DFT results

the RPA on formation and cohesion (on PBEsol's orbitals) run on hexagonal LaNiPt4 (space group P-6m2, hexagonal) finished: formation energy in the random phase approximation = -0.69 eV per atom
the RPA on formation and cohesion (on PBE's orbitals) run on hexagonal NbAs (space group P-6m2, hexagonal) finished: formation energy in the random phase approximation = -0.78 eV per atom, cohesive energy in the random-phase approximation = 5.60 eV per atom
the RPA on formation and cohesion (on PBEsol's orbitals) run on Cu3Au-type Pd3Sn (remark: from white Sn) finished: formation energy in the random phase approximation = -0.58 eV per atom
the RPA on formation and cohesion (on PBEsol's orbitals) run on orthorhombic YAlB4 (space group Cmmm, orthorhombic) finished: formation energy in the random phase approximation = -0.55 eV per atom, cohesive energy in the random-phase approximation = 5.41 eV per atom
the RPA on formation and cohesion (on PBEsol's orbitals) run on cubic Ni3Si (space group Pm-3m, cubic) finished: formation energy in the random phase approximation = -0.39 eV per atom; vs expt.: formation enthalpy -149 kJ/mol (298 K)
the RPA on formation and cohesion (on PBEsol's orbitals) run on hexagonal BaPtZn (space group P6_3/mmc, hexagonal) finished: formation energy in the random phase approximation = -0.67 eV per atom
the RPA on formation and cohesion (on PBEsol's orbitals) run on tetragonal LaIrPtGeSi (space group P4/nmm, tetragonal) finished: formation energy in the random phase approximation = -1.02 eV per atom
the RPA on formation and cohesion (on PBEsol's orbitals) run on fergusonite LaNbO4 finished: formation energy in the random phase approximation = -3.27 eV per atom
the RPA on formation and cohesion (on PBEsol's orbitals) run on cubic LiRh2Bi (space group Fm-3m, cubic) finished: formation energy in the random phase approximation = -0.31 eV per atom, cohesive energy in the random-phase approximation = 4.01 eV per atom
the RPA on formation and cohesion (on PBEsol's orbitals) run on CaPdSn (space group Pnma) (remark: from white Sn) finished: formation energy in the random phase approximation = -0.83 eV per atom
the RPA on formation and cohesion (on PBEsol's orbitals) run on hexagonal YPtAs (space group P6_3mc, hexagonal) (remark: from grey As) finished: formation energy in the random phase approximation = -1.31 eV per atom
the RPA on formation and cohesion (on PBE's orbitals) run on WC-type VN (space group P-6m2) finished: formation energy in the random phase approximation = -1.16 eV per atom, cohesive energy in the random-phase approximation = 6.12 eV per atom; vs expt.: VN (B1, Fm-3m): formation enthalpy -217.3 kJ/mol; VN (NaCl type, Fm-3m): cohesive energy 6.34 eV per atom
the RPA on formation and cohesion (on PBE's orbitals) run on YHSe (space group P-6m2) finished: formation energy in the random phase approximation = -1.64 eV per atom, cohesive energy in the random-phase approximation = 4.54 eV per atom
the RPA on formation and cohesion (on PBEsol's orbitals) run on tetragonal SrSiN2 (space group I-42d, tetragonal) finished: formation energy in the random phase approximation = -1.22 eV per atom, cohesive energy in the random-phase approximation = 5.09 eV per atom
the RPA on formation and cohesion (on PBEsol's orbitals) run on CsCl-type NiGa finished: formation energy in the random phase approximation = -0.38 eV per atom; vs expt.: formation enthalpy -89.81 kJ/mol, or -0.4654 eV/atom (powder, 298 K, direct synthesis calorimetry)
the RPA on formation and cohesion (on PBEsol's orbitals) run on tetragonal RbAlF4 (space group P4/mbm, tetragonal) finished: formation energy in the random phase approximation = -3.57 eV per atom, cohesive energy in the random-phase approximation = 4.63 eV per atom